{"compound": "WMoSe2Te2", "space_group": "Pm", "system": "sheet, 2 layers", "method": "DFT-LDA", "theoretical band-gap energy [eV]": 1.07}
{"compound": "Cu3Ni", "space_group": "C2/m", "system": "(010) surface, 6.3 Å film", "experimental value": "bulk Cu0.75Ni0.25 (alloy, Fm-3m): band gap 0 eV (metallic, no gap)", "method": "DFT (PBEsol)", "theoretical band-gap energy [eV]": 0.00}
{"compound": "Se4SnV", "space_group": "C2/m", "system": "2D form, 2 layers", "method": "DFT-LDA", "theoretical band-gap energy [eV]": 0.00}
{"compound": "zincblende AgCl", "experimental value": "AgCl (Fm-3m): band gap 3.0 eV", "method": "DFT-LDA", "theoretical band-gap energy [eV]": 0.98}
{"compound": "Ge2SeSnTe2", "space_group": "P3m1", "system": "(11-20) surface, 8.4 Å film", "method": "HSE06@PBE", "theoretical band-gap energy [eV]": 0.86}
{"compound": "Ge2N2O", "space_group": "Cmc2_1", "system": "(010) surface, 11.6 Å film", "method": "HSE06@PBE", "theoretical band-gap energy [eV]": 3.19}
{"compound": "wurtzite AlAs", "space_group": "P6_3mc", "system": "(10-10) surface, 17.4 Å film", "experimental value": "bulk AlAs (zincblende, F-43m): band gap 2.15 eV (300 K, indirect)", "method": "HSE03", "theoretical band-gap energy [eV]": 2.03}
{"compound": "polar orthorhombic O2Zr", "experimental value": "O2Zr (phase not stated): band gap 5.8 eV (indirect)", "method": "HSE06@PBE", "theoretical band-gap energy [eV]": 5.83}